First-principles data

With rev-vdW-DF2, we obtain for NbFe4Pd in F-43m, No. 216 a net magnetization of 1.06 Bohr magnetons per atom. With mBEEF, we obtain for NbCoNiAl in F-43m, No. 216 (at p = 6 GPa) a density of states N(E) averaged over approximately E_F ± 0.2 eV of 0.632 states/eV per atom, an average band velocity magnitude at E_F of 3.117 10⁵ m/s, a spin polarization near the Fermi level of -50.84 % and a largest local magnetic moment (spin contribution) of 1.416 Bohr magnetons. Calculations on In4GaP2Sb3 in R3m, No. 160 ((0001) biaxial strain, ε = +2.4%) with N12 yield a strain energy E_s of 10.50 meV per atom and a half-trace of the in-plane stress tensor (compression negative) of 2.345 GPa. Calculations on Hg4ZnSe4Te in Imm2, No. 44 with DFT-r2SCAN (remark: without LO-TO splitting) yield a highest optical phonon frequency at Γ of 189 cm⁻¹. With DFT-PBEsol, we obtain for BaAg3Ga in I4mm, No. 107 a wavenumber of the lowest-lying optical phonon at the Brillouin zone centre (negative if imaginary) of 18.83 cm⁻¹. With DFT-HSE06, we obtain for cadmoselite (CdSe) ((10-10) biaxial strain, ε = +1%) (remark: without LO-TO splitting) a highest optical phonon frequency at Γ of 179 cm⁻¹. Calculations on Cu5Ge in R32, No. 155 with PET-OMat-S (machine-learned potential) yield a mean atomic volume of 12.4 Å³/atom. Calculations on Zr2Sn2PtS10 in P-3m1, No. 164 (at p = 1.5 GPa) with r²SCAN+D3(BJ) yield a mean atomic volume of 21.0 Å³/atom. With r²SCAN+D3(BJ), we obtain for AgAuAl2O4 in P-6m2, No. 187 a direction-averaged hole mass m_h (harmonic mean) of 0.469 mₑ. Calculations on SnNb2O6 in C2/c, No. 15 ((001) biaxial strain, ε = -3%) with DFT-PBEsol yield a wavenumber of the lowest-lying optical phonon at the Brillouin zone centre (negative if imaginary) of 62.56 cm⁻¹, a mean electronic dielectric constant ε_∞ of 7.183 and a long-wavelength refractive index n_∞ averaged over polarisation directions of 2.680. As measured, unstrained TaS2 (Fmm2) has a volume of 35.06 Å³/atom (diffraction). Calculations on 4Hb-TaS2 in P63/mmc, No. 194 ((0001) biaxial strain, ε = +1%) with optB88-vdW yield a mean atomic volume of 19.8 Å³/atom. Calculations on Ge3C in R3m with DFT-r2SCAN (remark: doubtful) yield a room-temperature resistivity of 60.8 μΩ cm. With OFR2, we obtain for Ni2CoGa in F-43m an E_form of -0.16 eV per atom. Calculations on ZrTe2 in R-3m, No. 166 (ε_[11-20] = -1.2%, uniaxial) with HSEsol+SOC yield a density of states N(E) averaged over approximately E_F ± 0.2 eV of 0.193 states/eV per atom and an average band velocity magnitude at E_F of 4.939 10⁵ m/s. With DFT-PBEsol, we obtain for PdCu4Sb in F-43m, No. 216 (strained +2.25% in shear between [001] and [110]) (remark: without LO-TO splitting) a highest optical phonon frequency at Γ of 336 cm⁻¹. With MS2, we obtain for ScPdSn in F-43m, No. 216 a mean atomic volume of 21.4 Å³/atom. Calculations on BaCa3Se4 in P63/mmc, No. 194 with DFT-PBEsol yield a compression modulus of 48 GPa. With DFT-r2SCAN, we obtain for KLaSn2O6 in Imm2 a mean atomic volume of 13.3 Å³/atom. Calculations on Be2Hg4TeSe5 in Cm, No. 8 ((001) biaxial strain, ε = -3%) with DFT-HSE06 yield a wavenumber of the lowest-lying optical phonon at the Brillouin zone centre (negative if imaginary) of 28.77 cm⁻¹. Calculations on Ta4NiIr7 in C2/m with PET-OMat-S (machine-learned potential) yield a wavenumber of the lowest-lying optical phonon at the Brillouin zone centre (negative if imaginary) of 59.36 cm⁻¹. Calculations on In2GaAl2N5 in I-4m2 with PET-OMAD-S (machine-learned potential) (remark: without LO-TO splitting) yield a highest optical phonon frequency at Γ of 712 cm⁻¹. Calculations on Mg2NbPd3 in P4/mmm, No. 123 ((100) biaxial strain, ε = -1%) with vdW-DF yield a mean atomic volume of 16.6 Å³/atom. Calculations on TaPt in P4/nmm, No. 129 with DFT (LDA) yield an E_form of -0.62 eV per atom. Calculations on GaAl2N3 in Immm, No. 71 ((010) biaxial strain, ε = -1.5%) with MACE-MPA-0 (machine-learned potential) yield a strain energy E_s of 4.506 meV per atom and a half-trace of the in-plane stress tensor (compression negative) of -5.686 GPa.